wurtzite CdTe in P63mc was studied in PBEsol (remark: doubtful), where its mean high-frequency relative permittivity equals 8.945 and its static refractive index n(0) averaged over directions equals 2.991. In experiments on CdTe (F-43m), the electronic permittivity is 7.1 and the refractive index is 2.67 (infrared).
zinc-blende AlAs in F-43m was studied in PBEsol, where its mean high-frequency relative permittivity equals 9.549, its static refractive index n(0) averaged over directions equals 3.090 and its n$_{e}$ − n$_{o}$ equals 0.000. In experiments on it, the electronic permittivity is 8.16 (300 K) and the refractive index is 3.2 (zincblende, 298 K).
Within PBEsol, Mg$_{3}$CdZn$_{2}$Te$_{6}$ in No. 156 (remark: doubtful) is found to have a mean high-frequency relative permittivity of 7.261 and a static refractive index n(0) averaged over directions of 2.695.
SrPbTi$_{2}$O$_{6}$ in No. 107 (on the lattice of BaSrTi2O6) was studied in PBE, where its mean high-frequency relative permittivity equals 6.466, its static refractive index n(0) averaged over directions equals 2.543 and its n$_{e}$ − n$_{o}$ equals -0.129. Experiment gives Pb0.5Sr0.5TiO3 (alloy) a refractive index of 2.27 (film, at 532 nm).